Experiment gives Sb2Te3 (R-3m) a volume of 31.24 Å³/atom (diffraction).
Q: What does DFT-LDA give for Sb2Te3 (space group R-3m)?
A: The V/N is 31.3 Å³ per atom.

Q: What does r2SCAN meta-GGA give for SnSi3C2Ge2 (space group Pmm2, orthorhombic) (biaxially strained by +1.6% in the (001) plane)?
A: The V/N is 16.5 Å³ per atom.

Q: What does DFT (PBEsol) give for Cd5Al3 (space group Amm2) (-1% biaxial strain in the (001) plane)?
A: The V/N is 19.8 Å³ per atom.

Task: estimate the r2SCAN+D3(BJ) result for Sn5S3Se7 (space group P3m1, trigonal).
Answer: V/N 25.3 Å³ per atom